When a short-circuited Pt(001)/PbTiO$_{3}$(001)/Pt(001) capacitor with a tetragonal P4mm film (17 cation planes thick, ending in TiO2, fcc Pt strained to fit the film, abrupt single-domain model, with Zr in place of all the outermost cations at its top interface) is calculated with LDA on r²SCAN+rVV10 geometries (remark: not checked against measurements; a band edge is near the Fermi level in r2SCAN+rVV10, so carriers may spill into the film), the interface-averaged electron Schottky barrier in the up-polarized state minus that in the down-polarized state is 0.81 eV.
We ran rev-vdW-DF2 on SiH$_{2}$OC(CH$_{3}$)(CHC(CH$_{3}$)(O)) on the (321) surface of molybdenum and found that its C-H bond length of the adsorbed species is 1.14 angstrom, its O-Si bond length of the adsorbed species is 1.70 angstrom and its longest Si-H bond length in the adsorbate is 1.69 angstrom.
When the electron-induced dipolar dissociation of gaseous SnF$_{4}$(C$_{2}$H$_{4}$) into F⁻ and SnF$_{3}$(C$_{2}$H$_{4}$)⁺ is calculated with ωB97M-V//ωB97X-D3(BJ) (remark: not checked against measurements), the thermodynamic threshold (T = 0 K) is 9.32 eV.
We ran B2GP-PLYP-D3(BJ)//ωB97X-D3(BJ) on the gas-phase dissociative ionization e⁻ + CFClI → CFCl⁺ + I + 2 e⁻ (remark: not checked against measurements) and found that its thermodynamic threshold (T = 0 K) is 11.29 eV.
When wurtzite GaN co-doped with Ca (8.33% of cation sites) and Hf (8.33% of cation sites) (single-domain (0001) epitaxial film, +2% biaxial strain, alloy modeled by one Ga$_{40}$Ca$_{4}$Hf$_{4}$N$_{48}$ SQS) is calculated with r²SCAN+rVV10 (remark: this method missed its lab check), the d$_{33}$,f along the film normal is 5.68 pm/V.
When CC(O)CHC(C)O adsorbed on Rh(211) with an O precoverage of 5.6 nm⁻² (periodic surface cell of 1.07 square nanometres) is calculated with RPBE//rev-vdW-DF2 (remark: the same calculation in rev-vdW-DF2 missed its lab check on clean surfaces; the layer rearranges into a higher form than its reference, and a lower one may exist; the search may have missed a lower arrangement of the layer), the ΔE$_{f}$ (vs. CH$_{4}$(g), H$_{2}$O(g), H$_{2}$(g)) is 9.59 eV and the change in adsorbate binding energy from the clean surface (positive = weakened, negative = strengthened) is 1.40 eV.
When the gas-phase dissociation ZnEt2(NHMe2) → ZnEt(NHMe2) + C2H5 is calculated with PBE0-D3(BJ)//ωB97X-D3(BJ) (remark: not checked against measurements), the BDE at 0 K is 2.76 eV.
In the lab, Mg3Ru2 (P4132) shows a = 6.935 Å (293 K, diffraction). We ran DFT (r2SCAN) on cubic Mg$_{3}$Ru$_{2}$ [#213] and found that its unit-cell parameter a is 6.911 angstrom.
When gaseous RhF2 (name: rhodium difluoride) is calculated with binary-encounter-Bethe (BEB) theory on Hartree-Fock orbitals with an ωB97M-V threshold (remark: not checked against measurements; Hartree-Fock's electronic state may differ from DFT's), the peak electron-impact TICS is 6.24 Å² and the E(σ$_{max}$) for electron-impact ionization is 110 eV.
When a surface O atom (bonded to Si, and to Mg of the adsorbate; 0.8 Å below the adsorbate-free surface's top heavy atom) beside reacted MgCp2 (split into C5H5Mg (on O) and C5H5 (on Si)) on dried amorphous SiO2, with strained, exposed Si and 1.4 free OH per nm² (coverage 0.69 per nm²) is calculated with r²SCAN+rVV10 (remark: one small patch, and a learned potential made the glass; the surface is metastable, as it has a lower form; other products may be lower), the d(O–Si) is 1.58 angstrom and the O(surface)-Mg(adsorbate) bond distance is 1.83 angstrom.
When O trapped at a vacancy in Ti [P63/mmc] (vacancies in equilibrium, under 1 bar each of H2O and H2, if no compound forms) is calculated with DFT (r2SCAN) (remark: not checked against measurements; a site further from the vacancy may bind it more; beyond the dilute limit, so only a formal value), the base-10 logarithm of the solid solubility of oxygen at 100 °C in atoms per matrix atom is 17.5, the base-10 logarithm of the solid solubility of oxygen at 400 °C in atoms per matrix atom is 9.1 and the base-10 logarithm of the solid solubility of oxygen at 800 °C in atoms per matrix atom is 5.4.
We ran harmonic transition-state theory on optB88-vdW//rev-vdW-DF2 on SiCl$_{2}$I* → SiCl$_{2}$* + I* on the Si-terminated C54-TiSi$_{2}$(111) surface (remark: the same calculation in rev-vdW-DF2 missed its lab check on barriers) and found that its log10 k$_{fwd}$ (s⁻¹) at 200 °C is 11.6, its log10 k$_{fwd}$ (s⁻¹) at 300 °C is 11.7, its log10 k$_{fwd}$ (s⁻¹) at 400 °C is 11.8 and its 300 °C reverse rate constant per site at unit coverages, log10(k/s⁻¹) is 10.2.